Simulation summary

| crystal | space group | theory | result | observed |
|---|---|---|---|---|
| Mn3Ni4Al | R-3m | DFT-r2SCAN | largest site-resolved magnetic moment 3.77 μB; magnetization 1.73 T; unsigned degree of spin polarisation at EF 54 %; magnetic energy difference ΔE = E_other − EFM (lowest-energy other order) 18 meV per magnetic atom | - |
| MnCuGe | P63mc | DFT-r2SCAN | largest site-resolved magnetic moment 3.95 μB; magnetization 1.04 T; unsigned degree of spin polarisation at EF 26 %; magnetic energy difference ΔE = E_other − EFM (lowest-energy other order) 51 meV per magnetic atom | - |
| cadmium vanadium oxide CdV₂O₄ | Fd3̄m | DFT-PBE | largest site-resolved magnetic moment 1.41 μB; magnetization 0.00 T; magnetic energy difference ΔE = E_other − EFM (lowest-energy other order) -30 meV per magnetic atom | CdV2O4 (I41/amd): ordered moment = 1.19 μB (powder, for V) |
| lithium nickel iron fluoride Li₃NiFe₅F₁₈ | P321 | r2SCAN+U | largest site-resolved magnetic moment 4.07 μB; magnetization 0.81 T; magnetic energy difference ΔE = E_other − EFM (lowest-energy other order) -15.9 meV per magnetic atom | - |
| UPt3Be2 | P6/mmm | DFT-PBE | largest site-resolved magnetic moment 2.33 μB; magnetization 0.00 T; unsigned degree of spin polarisation at EF 0.0 %; magnetic energy difference ΔE = E_other − EFM (lowest-energy other order) -6 meV per magnetic atom | - |
| LiMnBi | P4/nmm | r2SCAN+rVV10 | largest site-resolved magnetic moment 4.12 μB; magnetization 0.00 T; magnetic energy difference ΔE = E_other − EFM (lowest-energy other order) -260 meV per magnetic atom | - |
| Cu2Mn2GeS5 | C2 | DFT-r2SCAN | largest site-resolved magnetic moment 4.03 μB; magnetization 0.00 T; magnetic energy difference ΔE = E_other − EFM (lowest-energy other order) -102 meV per magnetic atom | - |
| strontium manganese oxide Sr₂Mn₂O₅ | Ama2 | r2SCAN+U | largest site-resolved magnetic moment 3.05 μB; magnetization 0.00 T; magnetic energy difference ΔE = E_other − EFM (lowest-energy other order) -150.1 meV per magnetic atom | Sr2Mn2O5 (Pbam): ordered moment = 3.44 μB (for Mn, at 20 K, by neutron diffraction, on a powder) |
| intermetallic YCo₃Ni₂ | P6/mmm | DFT-PBEsol | largest site-resolved magnetic moment 1.49 μB; magnetization 0.70 T; unsigned degree of spin polarisation at EF 72 %; magnetic energy difference ΔE = E_other − EFM (lowest-energy other order) 25 meV per magnetic atom | - |
| Ca2Ni3F15 | P1 | r2SCAN+U | largest site-resolved magnetic moment 0.88 μB; magnetization 0.05 T | - |
| calcium manganese chloride CaMn₂Cl₆ | C2/m | r2SCAN+rVV10 | largest site-resolved magnetic moment 4.45 μB; magnetization 0.00 T; magnetic energy difference ΔE = E_other − EFM (lowest-energy other order) -1 meV per magnetic atom | - |
| manganese iridium phosphide Mn₄Ir₄P | P4/nmm | DFT-r2SCAN | largest site-resolved magnetic moment 3.63 μB; magnetization 0.00 T; unsigned degree of spin polarisation at EF 0.0 %; magnetic energy difference ΔE = E_other − EFM (lowest-energy other order) -195 meV per magnetic atom | - |